Computed values

crystal	space group	case	method	remark	ionization energy [eV]	measured
strontium lead tin oxide (SrPb2Sn3O6)	-	atomically thin sheet	WC	doubtful	3.14	-
Ca3BN3	P4/mmm	(110) surface, 10.1 Å film	HSE06@PBE	-	3.56	-
monoclinic Bi2SbAsSeTe5	Pm, no. 6	atomically thin sheet, 2 layers	PBE+D3(BJ)	doubtful	4.84	-
alpha-CsCl	Pm-3m	(110) surface, 8.6 Å film	DFT (PBEsol)	-	5.41	CsCl (Pm-3m): ionisation energy 7.71 eV (photoelectric threshold)
rhombohedral Ge3Si(11-20) slab	R3m, no. 160	4.0 Å film, hydrogen-capped	MS2	-	5.19	-
sodalite-type MgO(001) slab	-	9.4 Å film	DFT (r2SCAN)	-	4.47	MgO (Fm-3m): ionisation energy 6.7 eV (MIES)
GeBiSbTe4	Pm	sheet, 1 layer	rev-vdW-DF2	doubtful	4.77	-
SnGeO4	-	thin film exposing the (010) face, about 7 Å thick (on the ordered crystal's own axes)	DFT (PBE)	-	7.35	-
SiGe	R3m	(11-20) surface, 6.0 Å film, hydrogen-capped	HSE06@PBE	-	5.11	-
monoclinic hafnium zirconium oxide (HfZrO4)	P2_1/m, no. 11	(010) face, 7.2 Å film	DFT (LDA)	-	6.33	-
InGa3AsPSb2	Cm	(010) surface, 10.5 Å film	DFT (LDA)	-	4.89	-
VF4	-	sheet	PBE+U	-	9.31	-
Li2Zn2PAs	R3m	(11-20) surface, 8.3 Å film	DFT (LDA)	-	4.25	-
tetragonal CdHfAs2O8(100) slab	I-4m2, no. 119	10.3 Å film	DFT (PBEsol)	-	7.48	-
hexagonal indium telluride (InTe)	P-6m2, no. 187	atomically thin sheet, 2 layers	PBE+D3(BJ)	-	5.04	-
monoclinic lead cadmium selenide (Pb3Cd2Se5)	C2/m, no. 12	(010) face, 9.0 Å film	DFT (r2SCAN)	-	4.83	-
orthorhombic ZnGeN2	Pna21	(100) surface, 11.0 Å film	DFT (PBE)	-	5.50	-
zinc-blende CdTe	F-43m	(110) surface, 13.8 Å film	DFT (PBEsol)	-	5.24	ionisation energy 5.8 eV ((110) face)
Sn2CGe	R3m	(11-20) surface, 3.9 Å film	revPBE	-	4.45	-
Bi4TeS5	-	sheet	PBE+rVV10L	-	6.34	-
rhombohedral magnesium zirconium oxide (MgZrO3)	R3c, no. 161	(11-20) face, 10.7 Å film	DFT (PBEsol)	-	6.39	-
magnesium cadmium sulfide (MgCdS2)	-	thin film exposing the (11-20) face, about 8 Å thick ({110} on the underlying cubic axes), with Te for the outermost S	DFT (r2SCAN)	-	5.29	-
B1 PbS(110) slab	-	12.7 Å film	hybrid DFT (HSE06)	-	5.03	PbS (Fm-3m): ionisation energy 5 eV (photoemission threshold)
trigonal tin silicide (SnSi3)	P3m1, no. 156	(11-20) face, 8.0 Å film, hydrogen-capped	DFT (PBEsol)	-	4.75	-